Calculated properties

PBEsol run on BaIrAs2 (R-3m, #166) finished: density of states within about 0.2 eV of the Fermi level = 0.439 states/eV per atom, mean Fermi velocity = 5.446 10⁵ m/s, shear modulus (Hill average) = 43.85 GPa, Young's modulus (Hill average) = 112.8 GPa, elastic constant C11 = 175.3 GPa, elastic constant C12 = 56.19 GPa
HISS run on MgScCu4 (F-43m, #216) finished: volume = 14.8 Å³/atom
rev-vdW-DF2 run on Ti2AlC (R3m, #160) finished: density of states within about 0.2 eV of the Fermi level = 0.361 states/eV per atom, mean Fermi velocity = 4.038 10⁵ m/s, energy relative to the P63/mmc structure = 24.27 meV/atom
PBEsol run on Sc4GaB3O12 (P-1, #2) finished: volume = 11.3 Å³/atom
r²SCAN+SOC run on ScCu4ZnAl2 (P4/mmm, #123), lattice parameters set to TiCu4ZnAl2 values finished: density of states within about 0.2 eV of the Fermi level = 0.342 states/eV per atom
r2SCAN run on LaTaO4 (Cmc21), -3.6% biaxial strain in the (010) plane finished: lowest optical phonon at the zone centre (negative if imaginary) = 49.98 cm⁻¹, mean electronic relative permittivity = 4.661, long-wavelength refractive index (mean over directions) = 2.159 [observed: unstrained LaTaO4 (monoclinic P21/c): electronic permittivity 4.63 (ceramic, 300 K, infrared reflectivity fit)]
AM05 run on Ta4Nb3 (P6/mmm, #191), biaxial ε∥ = -2.4%, (0001) plane finished: calculated band gap = 0.00 eV
RS-DDH run on Sc2AlN3 (Pmmm, #47) finished: calculated smallest direct gap = 1.324 eV
HISS run on BaCuGa (P-6m2, #187), lattice parameters set to BaPdGa values finished: calculated band gap = 0.00 eV
PBEsol run on Sc2LaAl9 (R-3m, #166) finished: resistivity at 300 K = 32.1 μΩ cm
HSE06 run on Sr2BeAs2 (Cmc2_1, #36), lattice parameters set to Sr2BeP2 values finished: density of states within about 0.2 eV of the Fermi level = 0.034 states/eV per atom
HSE06 run on In2Al5Sb4As3 (R3m, #160), under 1 GPa pressure finished: calculated smallest direct gap = 1.122 eV
r²SCAN+SOC run on Ti2W (I4/mmm, #139), biaxial ε∥ = +3%, (001) plane finished: density of states within about 0.2 eV of the Fermi level = 1.684 states/eV per atom, mean Fermi velocity = 2.421 10⁵ m/s, energy relative to the unstrained cell = 14.70 meV/atom, mean in-plane stress, positive in tension = 3.904 GPa
LDA run on zinc-blende BeSe (F-43m), -0.5% biaxial strain in the (001) plane finished: mean electronic relative permittivity = 6.124, long-wavelength refractive index (mean over directions) = 2.475, birefringence (extraordinary less ordinary index) = 0.008 [observed: unstrained BeSe (F-43m): electronic permittivity 6.1]
rev-vdW-DF2 run on Hf2ZrS6 (P-31m, #162) finished: highest zone-centre vibration of the computed cell = 324.2 cm⁻¹, energy of mixing from HfS2 and ZrS2 in the P-3m1 structure = 0.568 meV/atom
LDA run on CsNa2H3 (Immm, #71) finished: volume = 17.9 Å³/atom
PBEsol run on ThSiSe (I4/mmm, #139) finished: density of states within about 0.2 eV of the Fermi level = 0.168 states/eV per atom
PBEsol run on BaY2S3 (P-3m1, #164) finished: lowest optical phonon at the zone centre (negative if imaginary) = 91.26 cm⁻¹, resistivity from phonons at 300 K (in the basal plane) = 22.36 μΩ cm, resistivity from phonons at 300 K (along c) = 28.68 μΩ cm, electron-phonon coupling constant λ = 0.377, electrons' mean free path at 300 K = 7.721 nm
HSE06 run on Ti2ZnAl (I4/mmm, #139) finished: elastic Debye temperature = 419.5 K
MACE-MPA-0 (machine-learned potential) run on Ba2MgO3 (P-3m1, #164) finished: formation energy = -2.39 eV/atom
r2SCAN run on SrRh4P3 (P4/mmm) finished: volume = 16.6 Å³/atom
PET-MAD-S 1.6 (machine-learned potential) run on Al3In2As5 (Imm2, #44) finished: formation energy = -0.51 eV/atom
PBEsol run on LaScP2 (P4/mmm, #123) finished: calculated band gap = 0.00 eV
LDA run on α-copper indium selenide finished: formation energy = -0.40 eV/atom [observed: formation enthalpy -200 kJ/mol]